r²SCAN predicts that cubic ordered Sc3Ta0.5Nb0.5O [Fm-3m] has a mean density of states in a window of roughly ±0.4 eV centred on EF of 1.079 states/eV per atom, a maximum zone-centre vibrational frequency of the computational cell of 407.3 cm-1 and a Sc3NbO–Sc3TaO mixing energy (Pm-3m endmembers as reference) of -0.060 meV atom⁻¹.
HSE06+BSE predicts that trigonal SrBaSeSO8 [P3m1] has a lowest direct exciton binding energy of 2.276 eV and a refractive index n at 589 nm with electron-hole interaction of 1.662.
In experiments on Cs3AsO4 (Pnma), the volume is 23.30 Å³/atom (diffraction). GGA-PBEsol gives hexagonal Cs3AsO4 [P63] a volume of 28.9 Å^3/atom.
HSE predicts that monoclinic MoNbSi4 [C2/m] (under an applied pressure of 3 GPa) (remark: without LO-TO splitting) has a highest phonon wavenumber at q = 0 (without LO–TO splitting) of 419 cm-1.
GGA-PBEsol predicts that Sr2CaAg [P4mm] has a volume of 36.9 Å^3/atom.
TASK gives rhombohedral Ga2MgAs2O7 [R32] a calculated smallest direct gap of 5.348 eV.
PBE0 predicts that chalcopyrite CuBSe2 has a calculated band-gap energy of 3.07 eV.
When Si3N4 (P63/m) is measured, the formation enthalpy is -828 kJ/mol (powder, 298.15 K, fluorine combustion calorimetry). PBEsol+D3(BJ) gives β-Si3N4 (remark: doubtful: it includes the strain energy of another functional's geometry) a ΔEf of -1.47 eV/atom.